First-principles data

perovskite SmMnO₃
functional: r²SCAN+U
remark: 4f levels left out
calculated least direct gap: 0.38 eV

In2Se3 [R3m]
functional: HSE06
calculated least direct gap: 1.51 eV
calculated band gap with spin-orbit coupling: 1.29 eV
measured: band gap = 1.25 eV (alpha (3R), rhombohedral layered, 300 K, scanning tunnelling spectroscopy), band gap = 1.4 eV (alpha, layered rhombohedral (3R), photoluminescence)

PbNbO₃F [P2₁/c]
functional: r²SCAN+rVV10
calculated least direct gap: 3.42 eV

Zr2N2Te [C2/c]
functional: HSE06
calculated least direct gap: 1.61 eV
calculated band gap with spin-orbit coupling: 1.47 eV

clinopyroxene ZnSiO3 [C2/c]
functional: HSE06
calculated least direct gap: 5.70 eV

LiB6C [Amm2]
functional: HSE06
calculated least direct gap: 2.35 eV

ZnBeTeSe [R3m]
functional: HSE06+D3
calculated least direct gap: 2.59 eV
calculated band gap with spin-orbit coupling: 2.32 eV
density: 5.38 g/cm³
energy above competing phases: 71 meV/atom

K₂Ni₃S₄ [Fmmm]
functional: r²SCAN
calculated least direct gap: 1.09 eV

Zn₃GaS₄Br [I-4]
functional: HSE06
calculated least direct gap: 2.53 eV

ZnNiO₃ [R-3]
functional: HSE06
calculated least direct gap: 2.65 eV

MgHfO₃ [Pnma]
functional: HSE06
calculated least direct gap: 6.09 eV
calculated band gap with spin-orbit coupling: 6.08 eV

KInSe₂ [I4/mcm]
functional: HSE06
calculated least direct gap: 2.72 eV
calculated band gap with spin-orbit coupling: 2.58 eV
measured: KInSe2 (C2/c): band gap = 2.71 eV (film, UV/visible spectroscopy), optical gap = 2.71 eV (at an unstated temperature, from a Tauc plot of absorption, on a film)

RaMgCl₄ [I4₁/a]
functional: HSE06
calculated least direct gap: 6.51 eV
calculated band gap with spin-orbit coupling: 6.49 eV

BiPO4 [P21/m]
functional: HSE06
calculated least direct gap: 5.52 eV

Sn(BF₄)F [P2₁]
functional: r²SCAN+rVV10
calculated least direct gap: 5.08 eV

Cs₃GdF₆ [Ia-3]
functional: HSE06
calculated least direct gap: 6.92 eV

MgHg2Te3 [P3m1]
functional: HSE06
calculated least direct gap: 0.63 eV
calculated band gap with spin-orbit coupling: 0.34 eV

ZrTe₂O₈ [C2/c]
functional: HSE06
calculated least direct gap: 3.45 eV
calculated band gap with spin-orbit coupling: 3.05 eV

GeTa₂O₆ [Cc]
functional: HSE06
calculated least direct gap: 3.42 eV

HfSeS [F-43m]
functional: HSE06
calculated least direct gap: 0.99 eV

CsNaS [P6₃/mmc]
functional: HSE06
calculated least direct gap: 3.17 eV
calculated band gap with spin-orbit coupling: 3.15 eV

Cd₃TeSe₂ [Fdd2]
functional: HSE06
calculated least direct gap: 1.44 eV

Cs8Pb7SnO12 [P1]
functional: HSE06
calculated least direct gap: 2.86 eV
calculated band gap with spin-orbit coupling: 2.81 eV
density: 4.88 g/cm³
energy above competing phases: 43 meV/atom

In₂Ge₂TeSe [R3m]
functional: HSE06
calculated least direct gap: 0.41 eV
calculated band gap with spin-orbit coupling: 0.33 eV

Co₂Sn₃Te₃ [P2₁/c]
functional: HSE06
calculated least direct gap: 1.02 eV

SrI₂ [P-3m1]
functional: HSE06+D3
calculated least direct gap: 4.95 eV
calculated band gap with spin-orbit coupling: 4.19 eV
density: 4.41 g/cm³
energy above competing phases: 24 meV/atom
measured: SrI2 (Pbca): density = 4.41 g/cm³

ZnInGa₂As₃Te [Pmn2₁]
functional: HSE06
calculated least direct gap: 0.99 eV
calculated band gap with spin-orbit coupling: 0.87 eV

LiLa₂VO₆ [R-3]
functional: HSE06
calculated least direct gap: 3.50 eV
density: 6.25 g/cm³
energy above competing phases: 94 meV/atom

Ca2DyNbO6 [Pc]
functional: HSE06
remark: 4f levels left out
calculated least direct gap: 5.51 eV

Zn₂Ga₂S₅ [P1]
functional: HSE06
calculated least direct gap: 2.77 eV
calculated band gap with spin-orbit coupling: 2.76 eV

In₃GaO₆ [Ia-3]
functional: HSE06
calculated least direct gap: 2.88 eV

rock-salt PbSe
functional: HSE06
calculated least direct gap: 0.78 eV
density: 8.09 g/cm³
measured: smallest direct gap = 0.29 eV (rocksalt, 300 K, direct), density = 8.1 g/cm³ (clausthalite, 288 K)